Mg(H2PO2)2·6H2O (P42/nmc): calculated and measured properties

Volume: calculated: r2SCAN+rVV10 9.1 Å³/atom | expt.: 9.40 Å³/atom (295 K, diffraction)